Computed values

## ordered LiZnSb₀.₇₅P₀.₂₅ in P4̄3m
DFT (PBEsol) results
polycrystalline longitudinal elastic wave velocity vl: 4.423 km s⁻¹
transverse sound velocity vt of the polycrystalline aggregate: 2.614 km s⁻¹
θD^el: 320.9 K

## CoAg in P6̄m2
MACE-MPA-0 (machine-learned potential) results
elastic stiffness coefficient c44: 34.65 GPa
νH: 0.343
polycrystalline longitudinal elastic wave velocity vl: 4.583 km s⁻¹
transverse sound velocity vt of the polycrystalline aggregate: 2.240 km s⁻¹
θD^el: 305.7 K

## GeSSe in P2/m, sheet, 2 layers
PBE+D3(BJ) results
cleaving energy: 0.4 J/m²

## TiSi in Cmmm, Zr substituting for Ti, 1 in 16
DFT (PBE) results
lattice constant a: 3.664 Å
cell parameter along the b axis: 4.248 Å
cell length c: 3.815 Å
avg. dopant–NN distance (12 neighbors): 2.844 Å
volume change per atom: 1.561 %

## MgZnO2 in P4/mmm, (110) surface, 6.3 Å film
DFT (PBE) results
calculated Eg^dir: 2.859 eV
experimental value: MgZnO2 (alloy, P63mc): band gap = 4.5 eV (film)

## MoReNi4 in C2/m
PET-OMat-S (machine-learned potential) results
remark: without LO-TO splitting
highest phonon wavenumber at q = 0 (without LO–TO splitting): 274 1/cm

## SnPbSe₂ in P4/mmm
DFT (PBEsol) results
mixing enthalpy with respect to Fm3̄m PbSe and Fm3̄m SnSe: 7.466 meV atom⁻¹

## InGaNSb in R3m, Cd_Ga, 1 in 7
DFT (PBE) results
DOS within ~0.4 eV of EF: 0.253 states/eV per atom

## ordered Si₀.₅Sn₀.₅(0001) in P6̄m2, 20.9 Å film, hydrogen-capped
HSE06@PBE results
calculated Eg^dir: 0.738 eV

## C54 TiSi₂(001) in Fddd, 10.6 Å film
DFT-LDA results
DOS within ~0.2 eV of EF: 0.559 states/eV per atom

## CaMg₂Bi₂(112̄0) in P3̄m1, 9.6 Å film
WC results
calculated energy band gap: 0.7 eV

## SnS2 in Fd-3m, (001) surface, 5.3 Å film
PBE0@PBE results
electron affinity (EA): 4.2 eV
experimental value: SnS2 (2H polytype, hexagonal layered, P-3m1): electron affinity = 4.16 eV (single crystal, (001) face, 300 K, IPES and XPS secondary electron cut-off)

## ZrNBr, P_N in a sheet, 1 in 8
WC results
remark: doubtful
electron affinity (EA): 4.8 eV

## ordered In₀.₅Al₀.₅P₀.₅As₀.₅ in Cm
RPBE results
calculated energy band gap: 1.0 eV

## Fe2O3 in R-3c, (0001) surface, 8.8 Å film
MACE-MPA-0 (machine-learned potential) results
surface energy: 0.9 J/m²
experimental value: Fe2O3 (haematite, R-3c): mean surface energy = 1.357 J/m² (surface free energy in vacuo)

## Sc₃Hf₂ZrFeTe₂ in Amm2
MACE-MPA-0 (machine-learned potential) results
average volume per atom: 21 Å³/atom

## LaCoAl₄ in Pmma
DFT (PBEsol) results
lattice constant a: 7.627 Å
cell parameter along the b axis: 4.027 Å
cell length c: 6.924 Å
experimental value: a = 7.701, b = 4.082, c = 7.023 Å (diffraction, on the paper's own axes)

## 1T-RhTe₂ in P3̄m1, Br_Te, 1 in 18
DFT-LDA results
DOS within ~0.4 eV of EF: 0.485 states/eV per atom

## ScSn₃(0001) in P6₃/mmc, 11.3 Å film
DFT (r2SCAN) results
average nearest-neighbor distance ⟨dNN⟩: 3.118 Å
vertical distance between the film's topmost and bottommost nuclei: 8.629 Å
minimum atomic pair distance r_min: 3.095 Å

## Cd₅HgSe₃Te₃ in Cm
PET-OMat-S+D3(BJ) (machine-learned potential) results
remark: without LO-TO splitting
highest phonon wavenumber at q = 0 (without LO–TO splitting): 180 1/cm

## ordered Ca₀.₅Sr₀.₅O₂ in I422
DFT (PBE) results
average volume per atom: 13 Å³/atom

## SnSi₂C₃ in Imm2
DFT (PBE) results
remark: doubtful
orientationally averaged electronic relative permittivity εr,∞: 8.086
directionally averaged long-wavelength refractive index: 2.844

## BaAgBi(112̄0) in P6₃/mmc, 4.9 Å film
DFT (r2SCAN) results
electron affinity (EA): 2.7 eV

## TaMo₃ in R3̄m, Ta_Mo⁰, 32-atom cell
DFT (r2SCAN) results
DOS within ~0.4 eV of EF: 0.485 states/eV per atom